GaAl5 (P-6m2) by r2SCAN → unit cell dimension a 2.831 Å, lattice parameter c 14.02 Å
alpha-germanium(II) telluride (R3m) by HSE06 → unit cell dimension a 4.177 Å, lattice parameter c 11.08 Å [measured: a = 4.162, c = 10.672 Å (polycrystal, 295 K, XRD)]
ScTl2SbTe4 (P2/m), Pb substituting for Tl (site 1 of 2), 1 in 8 by r2SCAN → unit cell dimension a 7.645 Å, b 4.333 Å, lattice parameter c 8.334 Å, average of the 6 shortest interatomic distances from the doping site 3.313 Å, change in cell volume per atom -0.680 %
Zn₃ScMg (Cmcm) by r2SCAN → unit cell dimension a 3.172 Å, b 25.20 Å, lattice parameter c 4.342 Å, crystallographic density Dx 5.078 g/cm³, mean nearest-neighbour (NN) spacing 2.643 Å, shortest nearest-neighbor distance 2.469 Å
Ni₂Pd₂TiZr₂As₄ (P1), Se_As (7-fold site), 1 in every 12 substituted by r2SCAN → unit cell dimension a 3.845 Å, b 6.460 Å, lattice parameter c 7.379 Å, average of the 7 shortest interatomic distances from the doping site 2.659 Å, change in cell volume per atom 0.380 %
In3AlN4 (Pmm2) by r2SCAN → unit cell dimension a 3.399 Å, b 6.877 Å, lattice parameter c 4.833 Å
Zn₂Ni₃Mn (P3̄m1), Pd_Ni (next to 1 Mn and 7 Zn), 1 in every 18 substituted by PBEsol → unit cell dimension a 4.035 Å, lattice parameter c 9.903 Å, average of the 8 shortest interatomic distances from the doping site 2.544 Å, change in cell volume per atom 1.237 %
ordered SnS₁.₅Te₀.₅ (P3m1) by r²SCAN+D3(BJ) → unit cell dimension a 3.758 Å, lattice parameter c 12.37 Å
MgCdZn2Te4 (P3m1), Se substituting for Te (next to 4 Zn), 1 in 16 by r2SCAN → unit cell dimension a 4.423 Å, lattice parameter c 14.68 Å, average of the 4 shortest interatomic distances from the doping site 2.555 Å, change in cell volume per atom -1.274 %
AgTi₂ZrN (P4/mmm) by r2SCAN → unit cell dimension a 4.153 Å, lattice parameter c 4.452 Å
ordered Ge₀.₄Si₀.₆C (P1), Bi_Ge (next to 1 C), 1 in every 8 substituted by r2SCAN → unit cell dimension a 3.036 Å, b 4.511 Å, lattice parameter c 8.701 Å, average distance from the dopant atom to the nearest neighboring atom 2.405 Å, change in cell volume per atom 1.984 %
Y2Zr2N3 (C2/m), Er substituting for Y, 16.7% Er by PBEsol → unit cell dimension a 11.31 Å, b 3.367 Å, lattice parameter c 5.714 Å, average of the 5 shortest interatomic distances from the doping site 2.420 Å, change in cell volume per atom -0.318 %
L10 RhV, Nb_Rh, 1 in every 16 substituted by r2SCAN → unit cell dimension a 2.736 Å, lattice parameter c 3.633 Å, average of the 12 shortest interatomic distances from the doping site 2.777 Å, change in cell volume per atom 1.501 %
Cu₄La₂CaSi₄ (Immm) by r2SCAN → unit cell dimension a 4.133 Å, b 4.243 Å, lattice parameter c 23.88 Å
InCuAgPd₂ (R3m), Au_Ag, 1 in every 7 substituted by r2SCAN → unit cell dimension a 2.932 Å, lattice parameter c 32.55 Å, average of the 12 shortest interatomic distances from the doping site 2.832 Å, change in cell volume per atom 0.092 %
Y₃O₄Cl (Cmcm) by r2SCAN → unit cell dimension a 4.023 Å, b 11.62 Å, lattice parameter c 11.60 Å